First-principles data

r²SCAN+D3(BJ) predicts that Br3 Cl2 I1 Sc2 [P1, triclinic] has a harmonic mean of the directional hole effective masses of 1.339 m_e, a maximum phonon frequency at Γ (simulation cell) of 321.3 cm-1 and a ScClI2–ScClBr2 mixing energy (C2/m endmembers as reference) of 4.109 meV/atom.
HSE06 hybrid DFT gives Ag2 As1 Ba2 P1 [P-6m2, hexagonal] an elastic stiffness c13 of 25.31 GPa, an elastic stiffness c33 of 72.87 GPa, an elastic stiffness c44 of 29.26 GPa, a Poisson's ratio (Hill) of 0.230, a longitudinal wave velocity of the polycrystalline aggregate of 3.956 km/s and a polycrystalline shear wave velocity of 2.344 km/s.
DFT (PBEsol) predicts that C2 Hf3 N2 Zr1 [P4mm, tetragonal] has a ΔH_f of -1.5 eV/atom.
HSE06 hybrid DFT gives HfZr4Cu [P4/mmm] a DOS near E_F (about ±0.2 eV) of 0.897 states/eV per atom, a Hill-averaged shear modulus G_H of 49.22 GPa, a Young's modulus E in the Hill approximation of 127.0 GPa, an elastic stiffness c11 of 170.9 GPa, an elastic stiffness c12 of 53.07 GPa and an elastic stiffness c13 of 79.24 GPa.
MACE-MPA-0+D3(BJ) (machine-learned potential) predicts that Cd1 Cs1 Li1 Se2 [I-4m2, tetragonal] has an elastic stiffness c44 of 13.65 GPa, a Poisson's ratio (Hill) of 0.246, a longitudinal wave velocity of the polycrystalline aggregate of 2.975 km/s, a polycrystalline shear wave velocity of 1.725 km/s and an elastic-constant Debye temperature T_D of 187.7 K.
Stillinger-Weber (force field) predicts that Cd7 S4 Te3 [R3m, rhombohedral] (remark: without LO-TO splitting) has a top zone-centre optical mode of 360 cm-1.
CHGNet 0.3.0 (machine-learned potential) gives Co5 Pd1 [P-3m1, trigonal] (at 5 GPa) a mean atomic volume of 12 Å^3/atom.
DFT (PBEsol) predicts that Pb1 Se3 Sn2 [C2/m, monoclinic] (remark: doubtful: it relaxed to a cell whose proportions differ from the given one's by over 8%) has a mean atomic volume of 27 Å^3/atom.
GAM predicts that Bi1 S4 Sb3 Te2 [Cm, monoclinic] has an electron band mass of 0.37 m_e.
DFT (PBEsol) predicts that Au1 Cu2 Mg3 [P-3m1, trigonal] has a c-axis resistivity scaling figure of merit (ρ_0λ) of 9.004 10⁻¹⁶ Ω m².
SevenNet-l3i5 (machine-learned potential) gives Ga3 In1 P2 Sb2 [Pm, monoclinic] (-4.5% uniaxial strain along [100], other dimensions held) a min. optical phonon freq. at Γ (imag. as negative) of 33.13 cm-1.
DFT (PBEsol) gives Au1 La2 Li1 O2 Se2 [P-4m2, tetragonal] an electron band mass of 0.25 m_e.
HSE06 hybrid DFT gives NbAu2Zn3 [P4/mmm] a DOS near E_F (about ±0.2 eV) of 0.329 states/eV per atom.
PET-OMAD-S (machine-learned potential) gives W2NbSi6 [Fmmm] a min. optical phonon freq. at Γ (imag. as negative) of 134.9 cm-1.
HSE06 hybrid DFT predicts that In2 O6 Zn3 [R3m, rhombohedral] (-1.5% biaxial strain in the (0001) plane) has a calculated E_gap of 2.3 eV. Experimentally, unstrained In2 O6 Zn3 (lamellar, wurtzite-type ZnO slabs interspersed with InO3 lamella, R-3m) has a band gap of 2.6 eV.
HSE06 hybrid DFT gives MgZrO3 (magnesium zirconium trioxide) [Imma, orthorhombic] a crystallographic density D_x of 4.617 g/cm³, a mean nearest-neighbour distance of 2.035 Å, a cell length a of 5.694 Å, a b lattice parameter of 7.863 Å, a unit-cell parameter c of 5.254 Å and an average distance from the Mg site to its 5 nearest neighbors of 2.137 Å.
DFT (PBEsol) predicts that Al1 Ru2 Si1 [Fm-3m, cubic] (+1% uniaxial strain along [110], other dimensions held) (remark: without LO-TO splitting) has a top zone-centre optical mode of 354 cm-1.
PET-OMAD-S (machine-learned potential) gives ZrSi [Fm-3m] a ΔH_f of -0.7 eV/atom. In the lab, ZrSi (phase not stated) shows a formation enthalpy of -0.802 eV/atom (298 K).
PET-OMat-S (machine-learned potential) gives Zr3TiBi2P2 [P3m1] a min. optical phonon freq. at Γ (imag. as negative) of 64.93 cm-1.
r²SCAN+D4 gives Al3 As3 Ga1 Sb1 [Pmm2, orthorhombic] an electron band mass of 0.21 m_e.
r2SCAN meta-GGA gives N1 Sn1 V3 [Pm-3m, cubic] (remark: without LO-TO splitting) a top zone-centre optical mode of 616 cm-1.
HSE12s predicts that MoAs2 (molybdenum diarsenide) [P63/mmc, hexagonal] (on the lattice of CrAs2) has a DOS near E_F (about ±0.2 eV) of 0.048 states/eV per atom.
r2SCAN meta-GGA predicts that C1 V2 [P-3m1, trigonal] has a mean atomic volume of 11 Å^3/atom. Measurements on C1 V2 (Pbcn) find a volume of 10.99 Å³/atom (diffraction).
PET-OMAD-S (machine-learned potential) predicts that Ag2 Pb1 Se4 Zn1 [I-4, tetragonal] has a Hill-averaged shear modulus G_H of 15.64 GPa, a Young's modulus E in the Hill approximation of 42.61 GPa, an elastic stiffness c11 of 64.36 GPa, an elastic stiffness c12 of 45.68 GPa, an elastic stiffness c13 of 45.72 GPa and an elastic stiffness c33 of 59.71 GPa.